According to GGA-PBE, HfC (P6$_3$mc, hexagonal) has a volume of 15.9 Å3/atom.
At the GGA-PBEsol level, ordered Sn$_{0.25}$Si$_{0.75}$O$_2$ (Cmmm, orthorhombic) shows a volume of 9.0 Å3/atom.
At the r²SCAN+D3(BJ) level, Sn$_5$CuO$_6$ (Pm, monoclinic) shows a volume of 17.0 Å3/atom.
At the MACE-MPA-0 (machine-learned potential) level, ordered Sn$_{0.5}$Si$_{0.5}$O$_2$ (P2$_1$, monoclinic) shows a volume of 17.9 Å3/atom.
At the GGA-PBEsol level, ZnN$_2$O$_6$ (Pa$\bar{3}$, cubic) (biaxial ε$_∥$ = -4.5%, (110) plane) shows a volume of 11.2 Å3/atom.
According to GFN1-xTB (tight binding), NbSSe (P$\bar{3}$m1, trigonal) has a volume of 17.0 Å3/atom.
According to GGA-PBEsol, Ga$_2$NP (P3m1, trigonal) has a volume of 15.5 Å3/atom.
At the DFT-LDA level, 1T-TiSe2 (P-3m1) (at 6 GPa) shows a volume of 18.1 Å3/atom. Measurements on TiSe2 (P-3m1) at ambient pressure find a volume of 21.60 Å³/atom (diffraction).
According to r²SCAN, TaNb$_2$CN$_2$ (Imm2, orthorhombic) (biaxial ε$_∥$ = +1.5%, (001) plane) has a volume of 11.2 Å3/atom.
According to MACE-MPA-0 (machine-learned potential), ScGe (Cmcm) (+1% biaxial strain in the (100) plane) has a volume of 19.5 Å3/atom.
According to SevenNet-0 (machine-learned potential), SrAl2ZrO6 (P4/mmm) has a volume of 10.4 Å3/atom.
At the rVV10 level, 2H-MoTe$_2$ (P6$_3$/mmc, hexagonal) (+3.6% axial strain in the [1$\bar{1}$00] direction) shows a volume of 27.1 Å3/atom. Experiment gives unstrained MoTe2 (P63/mmc) a volume of 24.96 Å³/atom (diffraction).
According to GGA-PBEsol, Al$_3$TaO$_7$ (C222$_1$, orthorhombic) has a volume of 10.0 Å3/atom.
At the GGA-PBEsol level, ScGaSi$_2$O$_7$ (C2, monoclinic) shows a volume of 10.9 Å3/atom.
At the WC level, MgCdPb$_2$O$_4$ (Pm, monoclinic) shows a volume of 18.0 Å3/atom.
According to PET-OMAD-S (machine-learned potential), Sr$_2$BN$_2$Br (R$\bar{3}$m, rhombohedral) has a volume of 21.1 Å3/atom.
At the PET-OMat-S (machine-learned potential) level, Ag$_2$Se (I4/mmm, tetragonal) (biaxial ε$_∥$ = +1%, (001) plane) shows a volume of 22.4 Å3/atom. Experimentally, unstrained Ag2Se (P212121) has a volume of 19.80 Å³/atom (diffraction).
According to PET-OMat-S (machine-learned potential), Bi$_2$FeAlO$_6$ (C2/m, monoclinic) (8 GPa) has a volume of 10.9 Å3/atom.
At the rev-vdW-DF2 level, orthorhombic GeS (Pnma, orthorhombic) (+1% axial strain in the [010] direction) shows a volume of 20.8 Å3/atom. In experiments on unstrained GeS (Pnma), the volume is 20.48 Å³/atom (diffraction).
At the DFT-LDA level, β-Ti shows a volume of 15.9 Å3/atom. When it is measured, the volume is 17.68 Å³/atom (298 K, diffraction).
According to PET-OMAD-S (machine-learned potential), Na2SnWO6 (R-3) (+1.5% biaxial strain in the (0001) plane) has a volume of 12.0 Å3/atom.
According to GFN1-xTB (tight binding), AlB$_5$N$_4$P$_2$ (P3m1, trigonal) has a volume of 10.6 Å3/atom.
At the MACE-MPA-0+D3(BJ) (machine-learned potential) level, KAuTe$_5$ (Ibam, orthorhombic) (remark: doubtful: it relaxed to a cell whose proportions differ from the given one's by over 8%) shows a volume of 31.9 Å3/atom.
According to PET-MAD-S 1.6 (machine-learned potential), TaSnS$_2$ (P6$_3$/mmc, hexagonal) has a volume of 21.1 Å3/atom. Experimentally, it has a volume of 20.49 Å³/atom (diffraction).
According to PET-OMat-S (machine-learned potential), Fe$_2$Co (Fmmm, orthorhombic) (biaxial ε$_∥$ = -1.5%, (010) plane) has a volume of 11.2 Å3/atom.
At the Tersoff (force field) level, Ge3Si (P-6m2) shows a volume of 21.9 Å3/atom.
At the PET-MAD-S 1.6 (machine-learned potential) level, CuNbP$_2$ (R$\bar{3}$m, rhombohedral) (remark: doubtful: it relaxed to a cell whose proportions differ from the given one's by over 8%) shows a volume of 15.5 Å3/atom.
According to GGA-PBEsol, Fe$_2$SiO$_4$ spinel has a volume of 9.7 Å3/atom. When it is measured, the volume is 9.98 Å³/atom (296 K, diffraction).
At the GGA-PBEsol level, TiNbMo$_2$ (C2/m, monoclinic) shows a volume of 15.8 Å3/atom.
At the rev-vdW-DF2 level, CrNiCl$_6$ (R3, rhombohedral) (remark: not the ground state) shows a volume of 21.1 Å3/atom.
At the PET-OMat-S (machine-learned potential) level, ReFe$_9$ (P$\bar{6}$m2, hexagonal) shows a volume of 11.4 Å3/atom.
At the CHGNet 0.3.0 (machine-learned potential) level, 4H-SiC shows a volume of 10.5 Å3/atom. In experiments on SiC (R3m), the volume is 10.33 Å³/atom (diffraction).